Computed values

In the lab, ZnO (P63mc) shows an electron mass of 0.24 mₑ and a hole mass of 0.59 m_e (wurtzite, single value).
Task: estimate the r2SCAN result for ZnO.
Answer: electron mass in the lightest direction 0.20 mₑ, electron mass in the heaviest direction 0.21 mₑ, density-of-states mass of the electrons 0.20 mₑ, electrons' distance to the next band at their edge 4.65 eV, electrons' least distance to the next band, among the states near their edge 4.51 eV and hole mass in the lightest direction 1.63 mₑ

Experiment gives Ga2O3 (C2/m) an electron mass of 0.284 m_e (β, single crystal, 300 K, isotropic, no detectable anisotropy, n-type, optical Hall effect).
Task: estimate the r2SCAN result for β-Ga2O3 [C2/m].
Answer: electron mass in the lightest direction 0.26 mₑ, electron mass in the heaviest direction 0.27 mₑ, density-of-states mass of the electrons 0.26 mₑ, electrons' distance to the next band at their edge 3.38 eV, electrons' least distance to the next band, among the states near their edge 3.26 eV and hole mass in the lightest direction 2.41 mₑ